Computed values

TiZrNTe2 [R3m], sheet, 1 layer | PBE+D3(BJ) | mean density of states in a window of roughly ±0.2 eV centred on EF: 0.405 states/eV per atom
In3PAs2 [P3m1], (11-20) slab, d_slab = 8.5 Å | DFT-PBEsol | calculated minimum direct band gap: 0.986 eV; vs measured: bulk In3PAs2 (alloy, F-43m): band gap 0.7 eV (0 K, transmission edge and photoluminescence)
FeHfSi [Pnma], (010) slab, d_slab = 7.9 Å | DFT-r2SCAN (remark: doubtful) | calculated bandgap: 0.00 eV
Ca2NI [R-3m], neutral V_Ca defect, 28 atoms/cell | DFT-PBE | calculated largest Eg near the Fermi energy: 2.281 eV | calculated energy of the lowest unoccupied state relative to the highest occupied state: 0.129 eV
GeSi2N4 [Pm] | DFT-PBEsol | cell parameter a: 7.760 Å | unit cell dimension b: 2.968 Å | c-axis length: 7.769 Å | mass per unit volume: 3.953 g/cc | average nearest-neighbour interatomic distance: 1.755 Å | angle β between the conventional lattice vectors a and c: 119.8 degrees
InN, slab model of the (11-20) surface, ≈7-Å-thick layer | DFT-PBE | E_vac − E_VBM: 5.35 eV
In2PAs [R3m], Se substituting for As, 1 in 7 | DFT (LDA) | calculated energy of the lowest unoccupied state relative to the highest occupied state: 0.000 eV
Ga3Te2Se [C2/m], isolated sheet, 2 layers thick | PBE+D3(BJ) | electron affinity: 3.75 eV
ordered Sn0.5Si0.5O2 [P-42_1m], (100) slab, d_slab = 6.8 Å | DFT-r2SCAN | calculated bandgap: 2.85 eV
α-MnS, (001) slab, d_slab = 15.3 Å | DFT-PBE (remark: not the ground state) | surface energy: 0.34 J/m2
Au, slab model of the (111) surface, about 9 Å thick, with indium in place of the outermost gold | revPBE | calculated bandgap: 0.00 eV
ordered Hf0.5Zr0.5O2 [I4_1/a], (110) slab, d_slab = 5.4 Å | HSE06@PBE | calculated bandgap: 4.75 eV